When trigonal ordered Ga0.5Al0.5P in P3m1 is calculated with GGA-PBE, the volume is 21.0 Å³/atom.

We ran PET-OMat-S (machine-learned potential) on GeSi7 in Pmm2 (at 2 GPa) and found that its lowest optical phonon at the zone centre (negative if imaginary) is 110.3 cm⁻¹.

When orthorhombic BaSrZr2O6 in Imm2 (-2% (010) biaxial strain) is calculated with GGA-PBEsol, the longest distance from Ba to its first shell of neighbours is 3.148 Å and the strain normal to the (010) plane is 1.256 %.

We ran LDA on monoclinic CuSbCl4 in P2/m and found that its lowest optical phonon at the zone centre (negative if imaginary) is 54.51 cm⁻¹.

We ran r²SCAN on cubic BaCaHf2O6 in Fm-3m (constrained to the BaCaTi2O6 lattice) and found that its mean electron effective mass is 0.45 m_e.

When monoclinic PdSeS in P21/c (uniaxially strained by -2% along [001]) is calculated with rev-vdW-DF2 (remark: doubtful: the gap is so narrow that the bands may be crossed or inverted), the computed band gap is 0.02 eV. When unstrained PdSeS (PdS2 type) is measured, the band gap is 0.65 eV.

When Sc3In2N5 in I4/mmm is calculated with optB86b-vdW, the formation energy is -1.22 eV/atom.

When tetragonal Ru3PtIrSi5 in P4mm is calculated with GGA-PBE, the computed band gap is 0.00 eV.

We ran SevenNet-0 (machine-learned potential) on hexagonal YH3O3 in P63 (remark: doubtful) and found that its volume is 8.9 Å³/atom. In the lab, YH3O3 (P63/m) shows a volume of 8.59 Å³/atom (diffraction).

When orthorhombic Sn2GeSiO8 in Imm2 is calculated with GGA-PBE, the hole mass (harmonic mean over directions) is 1.449 m_e.

We ran rigid-ion Morse (force field) on cubic BaSnO3 and found that its bulk modulus is 154 GPa. When it is measured, the bulk modulus is 146 GPa (cubic, ceramic).

When orthorhombic NiAs in Cmc21 is calculated with GGA-PBEsol, the density of states within about 0.4 eV of the Fermi level is 0.552 states/eV per atom.